Calculated properties

Compound & Space group & System & experimental value & Functional & Remark & Result \\
\hline
MoAl & Cmmm & +3% uniaxial strain along [100] & - & DFT-PBEsol & - & density of states N(E) averaged over approximately EF ± 0.2 eV 0.617 states/eV per atom; uniaxial stress (tension positive) 4.954 GPa \\
CaLiAs & P-62m & - & - & MS2 & doubtful: it includes the strain energy of another functional's geometry & ΔHf -1.10 eV/atom \\
ordered ScAl0.5Ga0.5O3 & R3 & +3.6% biaxial strain in the (0001) plane & - & DFT-PBE & - & lattice constant a 5.351 Å; unit-cell parameter c 13.32 Å; ρ_calc 4.263 g/cm3; average nearest-neighbor distance ⟨dNN⟩ 1.993 Å; shortest O nearest-neighbour distance 1.932 Å; d_max from O to its first coordination shell 2.218 Å \\
Sc3In2AlN6 & P3m1 & - & - & PET-MAD-S 1.6 (machine-learned potential) & - & polycrystalline shear modulus in the Voigt-Reuss-Hill approximation 52.86 GPa; isotropic Young's modulus in the Voigt–Reuss–Hill (VRH) scheme 141.4 GPa; elastic modulus C11 226.6 GPa; elastic modulus C12 113.2 GPa; elastic modulus C13 114.5 GPa; elastic modulus C33 178.2 GPa \\
ordered W0.5Mo0.5Se0.5Te1.5 & P3m1 & - & - & MACE-MPA-0 (machine-learned potential) & doubtful: it includes the strain energy of another functional's geometry & ΔHf -0.28 eV/atom \\
cubic perovskite PbHfO3 & - & - & - & DFT (LDA) & - & lattice constant a 4.064 Å; ρ_calc 10.73 g/cm3; average nearest-neighbor distance ⟨dNN⟩ 2.200 Å \\
VNiGeSi & Pm & - & - & DFT (LDA) & doubtful: it includes the strain energy of another functional's geometry & ΔHf -0.27 eV/atom \\
Y3Sc2BN6 & P2/m & - & - & DFT-PBEsol & - & ΔHf -1.18 eV/atom \\
ordered K0.5Rb0.5Fe2As2 & Cmmm & - & - & SevenNet-l3i5 (machine-learned potential) & - & lowest optical phonon frequency at Γ (imaginary shown as negative) 73.92 cm-1 \\
PtPdMn2 & P4mm & - & - & DFT-PBE & not the ground state; doubtful & average nearest-neighbor distance ⟨dNN⟩ 2.609 Å; unit-cell parameter c 7.071 Å \\
ordered CdSe0.5Te0.5 & P3m1 & - & - & bond-order (force field) & without LO-TO splitting & ω_max(Γ) 215 cm-1 \\
ZrWC2 & P-6m2 & -2% biaxial strain in the (0001) plane & - & DFT-PBE & - & volume 11.4 Å3/atom \\
2H-SiC & - & - & - & RPBE & - & lowest optical phonon frequency at Γ (imaginary shown as negative) 254.8 cm-1 \\
ordered GaP0.25Sb0.75 & Amm2 & - & - & PBE+D3 & doubtful: it includes the strain energy of another functional's geometry & ΔHf -0.19 eV/atom \\
TiVI6 & P-31m & +0.5% uniaxial strain along [0001] & - & DFT (LDA) & - & density of states N(E) averaged over approximately EF ± 0.2 eV 0.742 states/eV per atom; spin polarization near the Fermi level 66.00 %; largest single-site spin moment (m_max) 1.997 Bohr magnetons \\
SrRuO3 & Pm-3m & on the lattice of SrHfO3 & unstrained SrRuO3 (orthorhombic distorted perovskite (GdFeO3 type), Pnma): saturation moment per atom 0.28 μB (high-field magnetization) & DFT-PBE & - & net magnetization 0.48 μ_B/atom \\